LDA gives O3-type sodium cobalt oxide a volume of 9 Å³ per atom.

PBEsol predicts that monoclinic Ge1 N4 Si2 [Pm] (uniaxially strained by -1.5% along [010]) has a volume of 11 Å³ per atom.

PET-OMAD-S (machine-learned potential) predicts that rhombohedral Ga1 P6 Sb1 [R3m] (under biaxial strain of +1% in the (0001) plane) has a volume of 19 Å³ per atom.

PET-OMat-S (machine-learned potential) gives monoclinic Si1 Sn1 [P21] a volume of 24 Å³ per atom.

PET-MAD-S 1.6 (machine-learned potential) predicts that tetragonal Ca1 H1 Mg1 N1 [I-4m2] has a volume of 13 Å³ per atom.

revTPSS gives bcc niobium metal a volume of 18 Å³ per atom. Experiment gives it a volume of 17.98 Å³/atom (diffraction).

PET-MAD-S 1.6 (machine-learned potential) predicts that monoclinic As3 Mo1 Ta1 [C2/m] (uniaxially strained by +1% along [100]) has a volume of 19 Å³ per atom.

revTPSS gives Li2HfTeO6 [R3] a volume of 11 Å³ per atom.

PBEsol predicts that hexagonal rhodium aluminide [P63/mmc] has a volume of 14 Å³ per atom.

LDA gives hexagonal niobium monosulfide [P-6m2] a volume of 15 Å³ per atom. In experiments on NbS (P-6m2), the volume is 15.55 Å³/atom (diffraction).

r²SCAN predicts that tetragonal Ba1 O6 Sr1 Zr2 [P4/mmm] (4.5 GPa) has a volume of 14 Å³ per atom.

PET-MAD-S 1.6+D3(BJ) (machine-learned potential) predicts that Mo4S3Se4Te [Cm] (-0.8% uniaxial strain along [010]) has a volume of 20 Å³ per atom.

PBE gives hexagonal Ga1 Hf6 Sn1 [P-6m2] a volume of 21 Å³ per atom.

r²SCAN+D3(BJ) gives MgSnO2 [Imma] (-1.2% uniaxial strain along [010]) a volume of 16 Å³ per atom.

PBE predicts that Zn2InAl3O8 [R-3m] has a volume of 11 Å³ per atom.

PBE predicts that Ba2ZrTiO6 [Fm-3m] has a volume of 14 Å³ per atom.